DFT results

According to GGA-PBEsol, B33 ZrNi in Cmcm has an a of 3.266 angstrom, a b lattice parameter of 9.869 angstrom, a c-axis lattice parameter of 4.011 angstrom, a theoretical density of 7.703 g/cm^3, a nearest-neighbor distance averaged over all atoms of 2.616 angstrom and a shortest Ni nearest-neighbour distance of 2.586 angstrom. In the lab, ZrNi (Cmcm) shows a = 3.268, c = 4.101 Å (on the paper's own axes). According to GGA-PBE, Zr4CN3 in Cmmm (+0.75% (001) biaxial strain) has an a of 6.594 angstrom, a b lattice parameter of 9.318 angstrom, a c-axis lattice parameter of 3.256 angstrom, a theoretical density of 6.954 g/cm^3, a nearest-neighbor distance averaged over all atoms of 2.312 angstrom and a shortest N nearest-neighbour distance of 2.317 angstrom. At the GGA-PBE level, GaN (-1.2% (11-20) biaxial strain) shows an a of 3.196 angstrom, a c-axis lattice parameter of 5.181 angstrom, a theoretical density of 6.008 g/cm^3, a nearest-neighbor distance averaged over all atoms of 1.954 angstrom, a shortest Ga nearest-neighbour distance of 1.954 angstrom and a longest center-to-vertex distance in the Ga coordination polyhedron of 1.961 angstrom. In experiments on unstrained GaN (P63mc), a = 3.19, c = 5.189 Å. In experiments on unstrained GaN (wurtzite, P63mc), the density is 6.095 g/cm³ (300 K). According to GGA-PBEsol, Na2AgI3 in P-3m1 has an a of 4.423 angstrom, a c-axis lattice parameter of 10.84 angstrom, a theoretical density of 4.833 g/cm^3, a nearest-neighbor distance averaged over all atoms of 3.098 angstrom, a shortest I nearest-neighbour distance of 3.022 angstrom and a longest center-to-vertex distance in the I coordination polyhedron of 3.194 angstrom.